Simulation summary

* tetragonal PbMnMg (P4/nmm): r²SCAN net spin moment 0.00 Bohr magnetons per atom
* Ti3V2Si3 (P63/mcm): r²SCAN volume 14.2 Å³ per atom
* ZrTiBr (P-3m1): rev-vdW-DF2 density 5.58 g/cc, energy above the convex hull of competing phases 169 meV per atom, DOS at EF 1.06 per eV per atom
* monoclinic CaGeO3 (C2/c): r²SCAN volume 13.4 Å³ per atom; vs observed: CaGeO3 (Pnma): volume 10.32 Å³/atom (diffraction)
* orthorhombic TiZr5O2 (P2221): PBEsol density 6.65 g/cc, DOS at EF 0.80 per eV per atom
* Sr4La3Sb4Cl6 (R-3m): r²SCAN compression modulus 42 GPa
* Rb3KAu2Sb2 (Pm): r²SCAN volume 37.0 Å³ per atom
* orthorhombic SnNd2S5 (Pbam): r²SCAN density 5.33 g/cc, energy above the convex hull of competing phases -15 meV per atom; vs observed: density 5.504 g/cm³ (orthorhombic, calculated from X-ray cell)
* tetragonal ZnMn2P2 (P42/nmc), transition: Néel: r2SCAN fit to orders, Monte Carlo T_N (fit to magnetic configurations) 562 K
* orthorhombic Os3CoRe4 (Amm2): r²SCAN maximum local moment m_max 0.80 μB, magnetic polarization J 0.00 T, absolute DOS spin polarization at EF 0.0 %, energy by which FM order is favored over the best competing order -0.5 meV per magnetic atom
* trigonal WGa3Zn2Lu3O14 (P321): r²SCAN volume 11.9 Å³ per atom
* monoclinic LuPmO3 (Cm): r²SCAN volume 14.2 Å³ per atom
* tetragonal Na2C2 (I4/mmm): r²SCAN volume 19.0 Å³ per atom; vs observed: Na2C2 (I41/acd): volume 18.01 Å³/atom (diffraction)
* orthorhombic Ni2F5 (C2221): r2SCAN+U calculated smallest direct gap 0.82 eV
* CaFeO(PO4) (P21/c): r²SCAN volume 14.8 Å³ per atom
* rhombohedral MnCa4O5 (R-3m): r2SCAN+U density 3.72 g/cc, energy above the convex hull of competing phases 15 meV per atom
* orthorhombic MnCs3O4 (Imm2): r2SCAN+U calculated smallest direct gap 2.38 eV
* orthorhombic VCuF8 (Cmmm): r2SCAN+U net spin moment 0.00 Bohr magnetons per atom
* cubic EuB6 (Pm-3m): r²SCAN heat of formation -0.55 eV atom⁻¹
* triclinic Cr2F7 (P-1): r²SCAN exchange splitting of the conduction band minimum 0.00 eV
* cubic Co8Fe4Ti3 (Pm-3m): r²SCAN density 7.37 g/cc, energy above the convex hull of competing phases 185 meV per atom, cohesive energy per atom 4.80 eV atom⁻¹, DOS at EF 0.40 per eV per atom
* rhombohedral MoSrBa2O6 (R-3): r²SCAN net spin moment 0.00 Bohr magnetons per atom
* tetragonal TiHgTl2Se4 (I-42m): r2SCAN+rVV10 volume 26.8 Å³ per atom
* tetragonal ZnNa2S2 (P-4m2): HSE06 volume 19.6 Å³ per atom